PBEsol run on AlInGa2S6 (R3) finished: calculated lowest direct band-gap energy E_dir = 1.121 eV
HSE06 run on ordered Sc₀.₅In₀.₅N (R3̄m, No. 166), at 6 GPa finished: calculated lowest direct band-gap energy E_dir = 4.067 eV
PBE+D4 run on Mg₄As₂O₉ (P3̄c1, No. 165) finished: calculated lowest direct band-gap energy E_dir = 3.136 eV
PBE run on WAs2O7 (P21/c) finished: calculated lowest direct band-gap energy E_dir = 2.851 eV
LDA run on SnO (Cmc2₁, No. 36) finished: calculated lowest direct band-gap energy E_dir = 1.589 eV; vs experiment: SnO (P4/nmm): smallest direct gap = 2.5 eV
SCAN run on CaTiO₃ (Amm2, No. 38) finished: calculated lowest direct band-gap energy E_dir = 3.076 eV; vs experiment: CaTiO3 (orthorhombic perovskite, Pnma): smallest direct gap = 3.5 eV (Gamma-Gamma, approximate)
PBEsol run on wurtzite SnC (P6₃mc, No. 186), +1.5% biaxial strain in the (0001) plane finished: calculated lowest direct band-gap energy E_dir = 0.888 eV
rSCAN run on ordered Hf₀.₅Zr₀.₂₅Ti₀.₂₅O₂ (I4̄2m, No. 121) finished: calculated lowest direct band-gap energy E_dir = 3.992 eV
HSE06@PBE run on SnSiO4 (Pc), -2% biaxial strain in the (001) plane finished: calculated lowest direct band-gap energy E_dir = 4.603 eV
HSE06@PBE run on ε-Bi₂O₃ (Pccn, No. 56), +0.5% biaxial strain in the (100) plane finished: calculated lowest direct band-gap energy E_dir = 3.345 eV; vs experiment: unstrained Bi2O3 (β, tetragonal, P-421c): band gap = 2.58 eV
PBEsol run on CaF₂ (P4₂/mnm, No. 136) finished: calculated lowest direct band-gap energy E_dir = 6.833 eV; vs experiment: CaF2 (fluorite, Fm-3m): smallest direct gap = 11.7 eV (single crystal, Γ15-Γ1 interband transition, above exciton peak, reflection spectra)
WC run on GeSiS4 (I-4), +2.4% uniaxial strain along [110] finished: calculated lowest direct band-gap energy E_dir = 2.253 eV
GW (G0W0@PBE) run on ordered Hf₀.₅Ti₀.₅O₂ (I4̄m2, No. 119), +2% biaxial strain in the (001) plane, other dimensions held finished: calculated lowest direct band-gap energy E_dir = 4.080 eV
HSE06@PBE run on polar orthorhombic ZrO₂ finished: calculated lowest direct band-gap energy E_dir = 6.063 eV; vs experiment: ZrO2 (monoclinic, P21/c): smallest direct gap = 5.3 eV (electron energy loss spectroscopy)
PBE run on YScSi₂O₇ (C2, No. 5), on the lattice of YLuSi2O7 finished: calculated lowest direct band-gap energy E_dir = 4.494 eV
HSE03 run on WZ GaAs finished: calculated lowest direct band-gap energy E_dir = 0.867 eV; vs experiment: GaAs (sphalerite, F-43m): band gap = 1.42 eV (298 K)
HSE06@PBE run on alpha-LiAlO2 (R-3m), +0.5% biaxial strain in the (11-20) plane finished: calculated lowest direct band-gap energy E_dir = 8.713 eV
PBE run on wurtzite AlSb finished: calculated lowest direct band-gap energy E_dir = 0.933 eV; vs experiment: AlSb (F-43m): smallest direct gap = 2.22 eV (single crystal, 300 K, p-type, electroreflectance)
PBE run on ZrSi₂N₄ (Cc, No. 9), on the lattice of GeSi2N4 finished: calculated lowest direct band-gap energy E_dir = 1.961 eV
GW (G0W0@PBE) run on half-Heusler TiNiSn, +2.25% biaxial strain in the (001) plane finished: calculated lowest direct band-gap energy E_dir = 1.470 eV
PW91 run on GaAlBN3 (P3m1) finished: calculated lowest direct band-gap energy E_dir = 3.279 eV
rSCAN run on HfZrTiS₆ (R3, No. 146), on the lattice of HfZrTiSe6 finished: calculated lowest direct band-gap energy E_dir = 1.290 eV
PBE+D3 run on ordered In₀.₇₅Ga₀.₂₅P₀.₅As₀.₅ (Cm, No. 8) finished: calculated lowest direct band-gap energy E_dir = 0.202 eV
PBE0 run on HfSSe (Cm, No. 8) finished: calculated lowest direct band-gap energy E_dir = 1.471 eV